First-principles data

According to r2SCAN+D3(BJ), InGa2Te2Se in Cm (+1.5% biaxial strain in the (001) plane) has a strain energy per atom of 2.224 meV/atom and a mean in-plane stress σ∥ (positive = tensile) of 0.751 GPa.

At the EAM (force field) level, NiCo2Pt in P4/mmm shows a bulk modulus B0 of 198 GPa.

According to r2SCAN, Sn₂CdPbSe₄ in P2/m (biaxial ε∥ = +1.6%, (001) plane) has a strain energy per atom of 3.177 meV/atom and a mean in-plane stress σ∥ (positive = tensile) of 1.175 GPa.

According to AM05, LiZrAsO5 in C2/c has a calculated VBM–CBM gap of 3.38 eV.

According to HSE06, Mg₂SiO₄ in P3̄m1 (+1.2% axial strain in the [11̄00] direction) has a calculated VBM–CBM gap of 6.63 eV. When unstrained Mg2SiO4 (forsterite, Pnma) is measured, the band gap is 8.8 eV.

At the BEEF-vdW level, VB₂ in R3̄m shows a heat of formation of -0.63 eV/atom. When VB2 (P6/mmm) is measured, the formation enthalpy is -203.7 kJ/mol (298 K, phase equilibria).

According to PBEsol, PtLa₂Ge in Amm2 has a lowest zone-centre optic mode frequency (negative when imaginary) of 69.30 1/cm, a total EPC strength λ of 0.435 and an electron mean free path λ (300 K) of 4.998 nm.

At the PET-OMat-S (machine-learned potential) level, Cr7Ge in Pm-3 (+1% biaxial strain in the (001) plane) shows a strain energy per atom of 2.896 meV/atom and a mean in-plane stress σ∥ (positive = tensile) of 3.918 GPa.

According to PBEsol, LaCu2GaGe in I4mm (on the lattice of LaRh2GaGe) has a phonon-limited basal-plane resistivity at 300 K of 17.98 μΩ cm, a phonon resistivity ρph parallel to c at T = 300 K of 12.35 μΩ cm, a total EPC strength λ of 0.339 and an electron mean free path λ (300 K) of 9.455 nm.

According to r2SCAN, ordered Ti₀.₅Zr₀.₅Mo₂ in F4̄3m (remark: without LO-TO splitting) has a maximum zone-center phonon frequency (no LO-TO splitting) of 340 1/cm.

According to HSE06, Hg₃PbS₄ in I4̄2m has a volume of 28.1 Å3/atom.

According to HSE06, AuAg₂Ti in I4/mmm (remark: doubtful: it relaxed to a cell whose proportions differ from the given one's by over 8%; without LO-TO splitting) has a maximum zone-center phonon frequency (no LO-TO splitting) of 208 1/cm.

At the mBEEF level, SnAsS₃ in R3̄ shows a harmonic mean of the directional hole effective masses of 0.792 mₑ.

At the PBEsol level, BiLiSSe in R3m (remark: doubtful) shows a static εr of 69.9.

At the HSE06 level, Mo₇V in P4/mmm shows a bulk modulus B0 of 281 GPa.

At the MACE-MPA-0 (machine-learned potential) level, Co₃FeCa₂Si₂P₂ in C2 shows a S-wave velocity of the polycrystalline material of 3.823 km/s and a Debye temperature from elastic constants of 512.7 K.

According to PBE0, Nb₂Au₄TlKS₈ in Pm has a calculated VBM–CBM gap of 2.87 eV.

According to r2SCAN+D3(BJ)-ATM, GaBAl4N6 in Cm has a static εr of 8.9.

At the rVV10 level, AlCrS₃ in Cmc2₁ (same cell size and shape as CrAlSe₃) shows a lowest zone-centre optic mode frequency (negative when imaginary) of 69.20 1/cm.

At the HSE06 level, SnSrBr₆ in Fm3̄m (remark: without LO-TO splitting) shows a maximum zone-center phonon frequency (no LO-TO splitting) of 201 1/cm.

At the r2SCAN+rVV10 level, rhombohedral FeLaO₃ in R3̄c (-1% axial strain in the [0001] direction) (remark: doubtful: the average over energy may be far from the value at the Fermi level itself, and can even change the other way) shows an average DOS within approximately ±0.2 eV of the Fermi level of 0.237 states/eV per atom.

At the r2SCAN level, PdRb₂F₃I in Amm2 shows a lowest zone-centre optic mode frequency (negative when imaginary) of 38.05 1/cm.

According to r2SCAN, HfTaSi in P4/nmm has a heat of formation of -0.70 eV/atom.

At the PBEsol level, InAgSeTe in I2₁2₁2₁ shows a volume of 30.1 Å3/atom.

According to PBEsol, Sn₂Pb₃Se₂Te₃ in R3m has a cell parameter a of 4.416 angstrom, a cell parameter along the c axis of 54.05 angstrom, a mass per unit volume of 7.640 g/cm^3 and a mean nearest-neighbour distance of 3.085 angstrom.

According to PBEsol, K2TeBr4I2 in I4/mmm has a harmonic mean of the directional hole effective masses of 0.971 mₑ and a highest Γ-point phonon frequency of the simulation cell of 193.4 1/cm.

According to PBEsol+D3, CaZnOSe in P63mc (remark: without LO-TO splitting) has a maximum zone-center phonon frequency (no LO-TO splitting) of 613 1/cm.

At the HSE06 level, Sn₂Pb₂Se₂TeS in Cm (-0.8% axial strain in the [010] direction) shows a d_max from Te to its first coordination shell of 3.325 angstrom and an avg. transverse strain εT of 0.250 %.

At the r2SCAN level, VSnAsO₆ in P312 (remark: not the ground state) shows an average DOS within approximately ±0.2 eV of the Fermi level of 0.203 states/eV per atom, a spin polarisation near the Fermi level of 94.72 % and a largest local magnetic moment (spin contribution) of 1.541 μB.

At the PBEsol level, Ga2Al4N5P in P3m1 shows an average DOS within approximately ±0.4 eV of the Fermi level of 0.074 states/eV per atom, a G_VRH of 81.17 GPa, a modulus of elasticity (Hill average) of 208.8 GPa, an elastic stiffness coefficient c11 of 272.0 GPa, an elastic stiffness coefficient c12 of 109.5 GPa and an elastic stiffness coefficient c13 of 97.93 GPa.

According to HSE06, RbSnP in R3m (remark: doubtful) has an effective mass of electrons of 0.14 mₑ.

At the AM05 level, PtPdAl2 in Fm-3m shows an average DOS within approximately ±0.2 eV of the Fermi level of 0.325 states/eV per atom and an average electron speed at the Fermi level of 9.858 10⁵ m/s.